Computed values

## CaO4Cl2 (Ccce)
HSE06+D3 results
volume per atom: 15 Å³ per atom
experiment: volume = 14.84 Å³/atom (293 K, diffraction)

## Y₂IrSi₂ (P4/mbm)
SevenNet-0 (machine-learned potential) results
volume per atom: 19 Å³ per atom

## CuIn₃ (P2₁/m)
r²SCAN+D4 results
volume per atom: 21 Å³ per atom

## Zr₆O₃N (R3)
MACE-MPA-0 (machine-learned potential) results
volume per atom: 15 Å³ per atom

## magnesium oxide
mBEEF results
volume per atom: 9 Å³ per atom
experiment: volume = 9.34 Å³/atom (diffraction)

## Sc₂SbAsS₆ (Pm)
DFT (LDA) results
volume per atom: 21 Å³ per atom

## BaMgAuSi₂ (F222)
PET-MAD-S 1.6 (machine-learned potential) results
volume per atom: 22 Å³ per atom

## La2Al2Se (R-3m)
DFT-PBEsol results
volume per atom: 26 Å³ per atom